First-principles data

GGA-PBEsol gives CaPdAgSi2 (I-4m2) (remark: without LO-TO splitting) an ω_max(Γ) of 421 cm-1.

GGA-PBEsol predicts that Fe4Sb5O13 (P-1) (remark: not the ground state) has a volume of 14.3 A^3/atom.

GGA-PBEsol predicts that VRu2Zn (Fm-3m) has a volume of 13.1 A^3/atom.

PET-OMat-S (machine-learned potential) gives Hf5Ni3 (P4/mmm) a ΔE_f of -0.34 eV atom⁻¹.

MS1 gives CaHgGe (Pnma) (remark: doubtful: it includes the strain energy of another functional's geometry) a total energy with respect to the P63/mmc structure of 7.86 meV/atom.

r²SCAN predicts that NbMn2Ga (Fm-3m) has an elastic modulus C12 of 95.49 GPa, an elastic modulus C44 of 95.16 GPa, a maximum local spin moment of 3.471 μ_B, a Poisson's ratio (Hill) of 0.284, a longitudinal wave velocity of the polycrystalline aggregate of 5.007 km/s and a transverse sound velocity v_t of the polycrystalline aggregate of 2.752 km/s.

PET-OMat-S+D3(BJ) (machine-learned potential) predicts that Mg2Ga2S5 (P-3m1) (-1% biaxial strain in the (0001) plane) has a total energy per atom referenced to zero strain of 1.765 meV/atom and an average in-plane stress (tensile positive) of -1.457 GPa.

GGA-PBEsol gives Nb2CoAl3 (Cmmm) a volume of 14.9 A^3/atom.

GGA-PBEsol gives Pd5Cu4 (I4/mmm) a minimum optical phonon frequency ω_min at the Γ point (imaginary modes negative) of 110.6 cm-1.

HSE gives Al6NP4As (P3m1) a calculated energy gap of 0.98 eV.

RPA@r2SCAN gives ZnIrH6 (R-3) a ΔE_f of 0.40 eV atom⁻¹.

CHGNet 0.3.0 (machine-learned potential) gives Gd2Mo2O7 (C2/m) a volume of 16.6 A^3/atom.

GGA-PBEsol gives high-pressure clinoenstatite (MgSiO3) (+2% biaxial strain in the (100) plane) (remark: doubtful) a hole conductivity effective mass (directional harmonic mean) of 2.881 m_e.

r²SCAN predicts that TiTeSe4O12 (P-1) has a volume of 15.1 A^3/atom.

When unstrained CoIn2 (Fddd) is measured, the volume is 18.46 Å³/atom (diffraction). MACE-MPA-0 (machine-learned potential) predicts that CoIn2 (Fddd) (-1.5% uniaxial strain along [001]) has a volume of 18.3 A^3/atom.

PBEsol+DMFT gives Fe7AlN2 (P4/mmm) (on the lattice of Fe7InN2) a largest local d moment surviving at long times in the paramagnet of 2.778 μ_B and a largest equal-time local magnetic moment of any d shell of 2.926 μ_B.

GGA-PBEsol predicts that TiSiC2 (P63mc) (+0.75% uniaxial strain along [11-20]) has a volume of 11.7 A^3/atom.

EAM (force field) gives ZrFeCo4 (F-43m) (-2.4% biaxial strain in the (001) plane) a volume of 12.3 A^3/atom.

GGA-PBEsol gives Si2N2O (Cmc21) (+3.6% shear strain between [100] and [010]) a CBM effective mass of 0.46 m_e.

r²SCAN gives ZnRhTe (F-43m) (+2.4% biaxial strain in the (110) plane) a volume of 19.4 A^3/atom.

GFN1-xTB (tight binding) gives NbWZr2S8 (P3m1) (at 0.5 GPa) a N(E) within ~0.4 eV of E_F of 0.448 states/eV per atom.

MS1 predicts that Cu2SrSnSe4 (I-42m) (at 4 GPa) has a volume of 23.1 A^3/atom.

r2SCAN+D3(BJ) predicts that NbS2 (R-3m) (+2.4% biaxial strain in the (0001) plane) has a N(E) within ~0.2 eV of E_F of 0.686 states/eV per atom, a mean Fermi speed of 4.142 10⁵ m/s, a total energy per atom referenced to zero strain of 13.34 meV/atom and an average in-plane stress (tensile positive) of 4.257 GPa.

PET-OMat-S (machine-learned potential) predicts that Au5Al (P4/mmm) has an elastic modulus C11 of 116.9 GPa, an elastic modulus C12 of 108.6 GPa, an elastic modulus C13 of 126.7 GPa, an elastic modulus C33 of 186.9 GPa and an elastic modulus C44 of -25.80 GPa.